First-principles data

GW (G0W0@PBE) run on cubic perovskite strontium titanium oxide, -2.4% biaxial strain in the (110) plane finished: calculated band gap Eg = 3.19 eV; vs measured: unstrained SrTiO3 (Pm-3m): band gap 3.2 eV (powder, photoelectrochemical photocurrent spectrum)
DFT-PBEsol run on Sr2TiRuO6 in #123, at 3 GPa (remark: doubtful) finished: V/N = 11.6 Å³ per atom
DFT-PBEsol run on FeCoNi in Imm2, -0.5% uniaxial strain along [010] finished: calculated band gap Eg = 0.00 eV
DFT (LDA) run on HfZrSi2O8 in #119, -1.5% biaxial strain in the (001) plane (remark: without LO-TO splitting) finished: highest phonon wavenumber at q = 0 (without LO–TO splitting) = 1049 1/cm; vs measured: unstrained HfZrSi2O8 (alloy, I41/amd): highest zone-centre phonon 1014 cm⁻¹ (Raman spectroscopy)
DFT-PBE run on hexagonal close-packed thulium, +3% biaxial strain in the (0001) plane (remark: doubtful: the result may have an error that comes from the set-up or the analysis) finished: DOS within ~0.2 eV of EF = 11.01 states/eV per atom, average Fermi velocity = 0.338 10⁵ m/s, electron spin polarization in an energy window around EF = -91.33 %
DFT-PBEsol run on TiNiSi in #216 (remark: without LO-TO splitting) finished: highest phonon wavenumber at q = 0 (without LO–TO splitting) = 343 1/cm
rSCAN run on PtGe2 in I4/mmm (remark: doubtful: it includes the strain energy of another functional's geometry) finished: ΔHf = 0.14 eV/atom
DFT-PBEsol run on Sn3Ge7 in #160, +1.5% biaxial strain in the (0001) plane finished: DOS within ~0.2 eV of EF = 0.107 states/eV per atom, strain energy per atom = 4.542 meV atom⁻¹, average in-plane normal stress (+ tensile, − compressive) = 1.627 GPa